α-Ti
functional: rev-vdW-DF2
V/N: 17 Å3/atom
expt.: volume 17.66 Å³/atom (diffraction)